| compound | space group | case | theory | remark | calculated E_gap [eV] | observed |
|---|---|---|---|---|---|---|
| Bi₅SbTe₉ | Cm | - | PBE+D3(BJ) | - | 0.18 | - |
| RuNiGeSi(1 0 0) surface | P2₁ | d_slab = 9.4 Å | DFT-PBEsol | - | 0.00 | - |
| CeS | - | (110) film, about 10 Å thick | HSEsol | - | 0.00 | - |
| chalcopyrite copper indium selenide | - | - | hybrid DFT (HSE06) | - | 0.62 | band gap 1.04 eV (chalcopyrite, single crystal, 300 K, spectroscopic ellipsometry) |
| beta-AlGaO3 | C2/m | - | HSE06@PBE | - | 4.85 | AlGaO3 (alloy, R-3c): band gap 6.45 eV (film, XPS energy-loss onset) |
| SnO₂ (stannic oxide) | P3₂21 | - | PBEsol0 | - | 3.97 | SnO2 (rutile, P42/mnm): band gap 3.5 eV |
| FeRu(1 1 0) surface | P4/mmm | d_slab = 3.6 Å | DFT-PBE | doubtful | 0.00 | - |
| GaAlNP(11-20) surface | R3m | d_slab = 5.3 Å | DFT-PBE | - | 0.66 | - |
| MgCdZn₂Ge₂O₈ | Imm2 | - | hybrid DFT (HSE06) | - | 3.07 | - |
| CaMg₂Bi₂(0001) surface | P-3m1 | d_slab = 7.6 Å | DFT-PBEsol | - | 0.68 | - |
| Hf₄CN₃(0 1 0) surface | C2/m | d_slab = 6.4 Å | DFT (r2SCAN) | - | 0.00 | - |
| Ge3N4 | I-43d | - | BLYP | - | 1.00 | - |
| Li₂LuCl₅ | I4/m | - | RPBE | - | 4.84 | - |
| C54-titanium disilicide(0 1 0) surface | - | d_slab = 6.2 Å | DFT-PBEsol | - | 0.00 | bulk TiSi2 (Fddd): band gap 0 eV (a metal, no gap) |
| CuInTe2 | I-42d | - | DFT-PBEsol | - | 0.17 | band gap 0.95 eV (chalcopyrite, 298 K) |
| NbIrSi(1 0 0) surface | Pnma | d_slab = 12.8 Å | PW91 | - | 0.00 | - |